Calculated properties

When YRhAuCd (Pmmm) is calculated with r²SCAN+SOC, the volume per atom is 19.2 A^3/atom.
We ran GGA-PBEsol on Sr2SnPbSi (Pm) (biaxial ε_∥ = +1.2%, (010) plane) and found that its wavenumber of the lowest-lying optical phonon at the Brillouin zone centre (negative if imaginary) is 50.03 cm⁻¹.
When Na2TeI6 (P-31m) (fixed Ag2TeI6 cell) is calculated with MACE-MPA-0+D3(BJ) (machine-learned potential) (remark: without LO-TO splitting), the highest phonon wavenumber at q = 0 (without LO–TO splitting) is 174 cm⁻¹.
We ran GGA-PBEsol on NbPt3 (P4/mmm) (fixed MoPt3 cell) and found that its resistivity–mean free path product in the basal plane is 5.128 10⁻¹⁶ Ω m² and its ρλ product along [001] is 11.42 10⁻¹⁶ Ω m².
We ran r²SCAN on stannite copper zinc germanium selenide (I-42m) (-3.6% [100] uniaxial strain, lateral dimensions fixed) (remark: without LO-TO splitting) and found that its highest phonon wavenumber at q = 0 (without LO–TO splitting) is 278 cm⁻¹.
When Ga2TeSH2 (P1) is calculated with rVV10 (remark: doubtful: the cell and its end members may not have kept one structure), the formation energy referenced to the P1 phases of GaSH and GaTeH is 16.70 meV/atom.
When ordered GaP0.75As0.25 (P3m1) (biaxial ε_∥ = +0.5%, (11-20) plane) is calculated with PET-MAD-S 1.6 (machine-learned potential), the volume per atom is 21.0 A^3/atom.
When CaY2S3O (Cm) is calculated with SevenNet-0 (machine-learned potential) (remark: without LO-TO splitting), the highest phonon wavenumber at q = 0 (without LO–TO splitting) is 370 cm⁻¹.
When TiFeIrZn (F-43m) is calculated with LDA, the Debye temperature (elastic) is 388.9 K.
We ran r²SCAN on MgAg2Cu (I4/mmm) (biaxial ε_∥ = +1.2%, (110) plane) and found that its average DOS within approximately ±0.2 eV of the Fermi level is 0.284 states/eV per atom, its average electron speed at the Fermi level is 12.73 10⁵ m/s, its energy relative to the unstrained structure is 1.983 meV/atom and its average in-plane stress (tensile positive) is 1.676 GPa.
When Pb4SnSe2Te3 (R3m) is calculated with r²SCAN (remark: doubtful), the m_e* is 0.15 mₑ.
When Ca2Al3 (Fdd2) is calculated with PET-OMAD-S (machine-learned potential), the volume per atom is 23.9 A^3/atom.
We ran GGA-PBEsol on MgCdHgSe3 (P3m1) and found that its D_calc is 5.720 g cm⁻³, its mean NN distance is 2.610 Å, its lattice parameter a is 4.295 Å, its unit-cell parameter c is 10.43 Å and its Se-site bond length averaged over the 4 nearest neighbours is 2.624 Å.
When Mg2NiCu (Fm-3m) is calculated with HSE12, the calculated E_g is 0.00 eV.
We ran r²SCAN on Mg4NbBiN6 (Cm) and found that its m_e* is 0.52 mₑ.
We ran SG4 on ZnCd2Al2Se6 (P1) and found that its ΔH_f is -0.63 eV/atom.
We ran GGA-PBEsol on Cs2FCl (R-3m) and found that its calculated E_g is 5.04 eV.
We ran r²SCAN on W2CoRh (Pmm2) and found that its average DOS within approximately ±0.2 eV of the Fermi level is 0.774 states/eV per atom, its average electron speed at the Fermi level is 4.542 10⁵ m/s, its Drude plasma energy ħω_p averaged over directions is 6.067 eV and its bulk resistivity × MFP, directional mean is 7.120 10⁻¹⁶ Ω m².
When half-Heusler ZrIrSb is calculated with GGA-PBEsol, the ΔH_f is -0.96 eV/atom.
When antiperovskite Ca3SnO (uniaxial strain ε = -1.5% along [111]) is calculated with r²SCAN, the lattice parameter a is 4.801 Å, the D_calc is 3.826 g cm⁻³, the mean NN distance is 2.595 Å, the minimum distance from Sn to its nearest neighbors is 3.375 Å, the d_max from Sn to its first coordination shell is 3.414 Å and the average Poisson strain is 0.229 %. In experiments on unstrained Ca3SnO (cubic antiperovskite, Pm-3m), a = 4.83 Å.
When Pd4SnBi (F-43m) is calculated with PBEsol+DMFT, the maximum dynamically screened moment of a d shell in the paramagnetic state is 0.062 μ_B, the largest instantaneous d-electron local moment is 0.679 μ_B and the effective mass enhancement is 1.078.
We ran MEAM (force field) on L12 PtNi3 and found that its volume per atom is 12.0 A^3/atom.
We ran PET-MAD-S 1.6 (machine-learned potential) on ordered TaSb0.25As1.75 (P1) and found that its shear modulus (VRH average) is 77.83 GPa, its aggregate Young's modulus Y (VRH) is 191.4 GPa, its Γ-point frequency of the computational cell's topmost phonon branch is 255.9 cm⁻¹, its formation energy referenced to the C2/m phases of TaAs2 and TaSb2 is 12.46 meV/atom, its VRH Poisson's ratio is 0.230 and its polycrystalline longitudinal sound velocity is 4.684 km s⁻¹.
When KNa2Au3BiSb (R3m) is calculated with SOGGA, the shear modulus (VRH average) is 16.89 GPa, the aggregate Young's modulus Y (VRH) is 42.91 GPa, the elastic stiffness constant C11 is 56.62 GPa, the elastic stiffness constant C12 is 27.67 GPa, the elastic stiffness constant C13 is 18.01 GPa and the elastic stiffness constant C33 is 44.60 GPa.
When Heusler NbCo2Al (+1.6% equibiaxial strain in (001), other strain components zero) is calculated with HSE, the wavenumber of the lowest-lying optical phonon at the Brillouin zone centre (negative if imaginary) is 198.5 cm⁻¹.
When Mg4Se3O5 (R3) is calculated with LDA (remark: doubtful: it includes the strain energy of another functional's geometry), the ΔH_f is -1.50 eV/atom.
When HgAsOSe (C2) is calculated with r²SCAN (remark: doubtful: it relaxed to a cell whose proportions differ from the given one's by over 8%), the ΔH_f is -0.51 eV/atom.
When Hg3S2Se (Cmc2_1) is calculated with r²SCAN, the wavenumber of the lowest-lying optical phonon at the Brillouin zone centre (negative if imaginary) is 20.15 cm⁻¹, the average lattice thermal conductivity at room temperature is 0.507 W/(m·K) and the average lattice thermal conductivity of the isotopically pure crystal at room temperature is 0.508 W/(m·K).
We ran GGA-PBEsol on ordered Sr0.25Ca0.75Te0.5S0.5 (Cmmm) (+1.5% equibiaxial strain in (001), other strain components zero) and found that its wavenumber of the lowest-lying optical phonon at the Brillouin zone centre (negative if imaginary) is -54.35 cm⁻¹, its average electronic part of the relative permittivity is 5.879 and its n_avg (long-wavelength limit, mean over directions) is 2.425.
When ScSbO3 (R3m) (on the lattice of InSbO3) is calculated with PBE0, the calculated minimum direct energy gap is 5.571 eV.
When tellurium trioxide (R-3c) is calculated with PET-OMAD-S (machine-learned potential), the volume per atom is 12.2 A^3/atom. As measured, TeO3 (R-3c) has a volume of 11.35 Å³/atom (diffraction).
We ran GGA-PBEsol on Mo2Cu (I4/mmm) (fixed Mo2Al cell) and found that its resistivity–mean free path product in the basal plane is 6.802 10⁻¹⁶ Ω m² and its ρλ product along [001] is 10.36 10⁻¹⁶ Ω m².